Calculated properties

| Formula | Symmetry | System | Theory | Remark | Result | measured |
|---|---|---|---|---|---|---|
| LiGe2N3 | Cmc2_1 | - | HSE | - | computed least direct gap 4.43 eV; computed band gap with spin-orbit coupling 4.43 eV; density 4.87 g/cm³; energy above competing phases -114 meV/atom | optical gap = 3.9 eV (at room temperature, by diffuse reflectance, on a powder), band gap = 4.16 eV |
| Bi5Se8 | F-43m | - | r2SCAN+rVV10 | - | volume 33.0 Å³ per atom | - |
| AsSe2 | C2 | - | r²SCAN | - | shear modulus 6 GPa; Young's modulus 16 GPa | - |
| ZrTiPd | P4/nmm | - | r2SCAN+rVV10 | - | volume 17.8 Å³ per atom | - |
| Sr23MgZr4O32 | Cm | without spin polarization | r²SCAN | - | volume 17.2 Å³ per atom | - |
| BaCo | R-3m | - | r2SCAN+rVV10 | - | computed band gap 0.00 eV | - |
| M-fergusonite lutetium orthoniobate | - | - | r²SCAN | - | density 7.75 g/cm³; energy above competing phases -105 meV/atom; cohesive energy 7.11 eV/atom | - |
| Yb3AlO | Pm-3m | - | r²SCAN | - | computed band gap 0.00 eV | - |
| Ge2P2S6 | R-3 | - | HSE | - | computed band gap 1.98 eV | - |
| MnPd14Sb | P4/mmm | - | r²SCAN | - | formation energy -0.21 eV per atom | - |
| Li2CuP | P63/mmc | - | optB86b-vdW | - | volume 13.4 Å³ per atom | volume = 13.67 Å³/atom (150 K, diffraction) |
| Li2SiOS2 | Cmc2_1 | - | r²SCAN | - | depth of the self-trapped hole's level 1.33 eV; hole self-trapping energy 0.38 eV | - |
| LiIn5Te8 | P-42m | - | G0W0 with spin-orbit coupling | - | computed band gap 1.42 eV | - |
| Hf2CoIn | Fm-3m | - | r2SCAN+rVV10 | - | volume 18.6 Å³ per atom | - |
| dichromium phosphide | P-62m | - | r2SCAN+rVV10 | - | largest atomic moment 3.03 μB; magnetisation 0.29 T; size of the spin polarisation at Fermi level 58 % | - |
| HoClF2(0 0 1) surface | P4_2/mnm | - | r2SCAN+rVV10 | 4f levels left out | semilocal electron affinity 3.27 eV; semilocal ionisation energy 9.57 eV | - |
| Mg2ZnP2 | P3m1 | - | r2SCAN+rVV10 | - | volume 18.1 Å³ per atom | - |
| ScTaN2 | R-3m | - | r²SCAN | - | formation energy -1.72 eV per atom | - |
| Cs7SrHg4Ge4Te16 | P1 | - | HSEsol | - | magnetic moment 0.00 μB per atom | - |
| Ac5Te7 | C2/m | (001) surface | r2SCAN+rVV10 | - | surface energy 0.53 J/m² | - |
| MnPt5Ga | P4/mmm | - | r²SCAN | - | bulk modulus 196 GPa | - |
| GaAl2N3 | Cm | - | r2SCAN+rVV10 | - | density 4.29 g/cm³; energy above competing phases 6 meV/atom; cohesive energy 5.50 eV/atom | - |
| Rh3B(0 2 3) surface | Cmcm | - | r²SCAN | - | surface energy 2.07 J/m² | - |
| ZrGa2(1 0 0) surface | Cmmm | - | r²SCAN | - | work function 3.91 eV | - |